Calculated properties

r2SCAN run on Pd3Au2Ga2 [C2/m], -3% uniaxial strain along [001] (remark: doubtful: the cells may differ in a second way, such as a distortion that only some of them made, so their differences needn't come from the stated change) finished: density of states N(E) averaged over approximately E_F ± 0.2 eV = 0.328 states/eV per atom, energy difference ΔE with respect to the unstrained lattice = -3.120 meV per atom, uniaxial stress (tension positive) = -1.303 GPa
r²SCAN+D3(BJ) run on fcc Ar [Fm3̄m, no. 225] finished: calculated lowest direct band-gap energy E_dir = 9.582 eV; vs measured: band gap = 14.2 eV (exciton series limit in absorption and reflection)
HSE06 run on SnSrSb₂O₈ [C2/m, no. 12] (remark: doubtful) finished: direction-averaged hole mass m_h (harmonic mean) = 2.468 m_e
LDA run on C₁₄H₁₂O₈S₄ [P1̄, no. 2], at 1.5 GPa finished: direction-averaged hole mass m_h (harmonic mean) = 1.772 m_e
PBEsol run on Ga₄B₃N₆P [R3m, no. 160] finished: direction-averaged hole mass m_h (harmonic mean) = 0.398 m_e
PBEsol run on iridium indium bismuth oxide IrIn₂BiO₈ [Cmmm, no. 65], (001) plane strained biaxially by +1.6%, remaining dimensions unchanged finished: density of states N(E) averaged over approximately E_F ± 0.4 eV = 0.292 states/eV per atom, DOS spin polarization near E_F = 10.64 %, maximum atom-resolved spin moment = 0.808 Bohr magnetons, energy difference ΔE with respect to the unstrained lattice = 5.825 meV per atom, direction-averaged in-plane stress σ_ip (positive for tension) = 4.847 GPa
r2SCAN run on Ni4CuSn2Sb [I4/mmm] finished: ρ_calc = 8.298 g/cm^3, mean nearest-neighbour distance = 2.496 Å, lattice constant a = 5.063 Å, c-axis lattice parameter = 10.27 Å, average distance from the Cu site to its 6 nearest neighbors = 2.499 Å
SCAN run on As3N5 [C2/c] finished: direction-averaged hole mass m_h (harmonic mean) = 1.006 m_e
PBEsol run on intermetallic TaRu₈ [I4/mmm, no. 139], uniaxial strain ε = +1% along [001] finished: mean atomic volume = 13.9 Å^3/atom
r2SCAN run on Hg₃SeTe₂ [Cc, no. 9] finished: ρ_calc = 7.729 g/cm^3, mean nearest-neighbour distance = 2.743 Å, lattice constant a = 7.894 Å, lattice parameter b = 13.69 Å, c-axis lattice parameter = 7.892 Å, conventional-cell β = 109.4 degrees
SCAN+rVV10 run on Mn₂Cl₂BrI [R3m, no. 160], uniaxial strain ε = +1% along [0001] finished: calculated energy gap = 1.68 eV
vdW-DF3-opt2 run on P₂Se₃ [P3̄m1, no. 164] finished: mean atomic volume = 21.3 Å^3/atom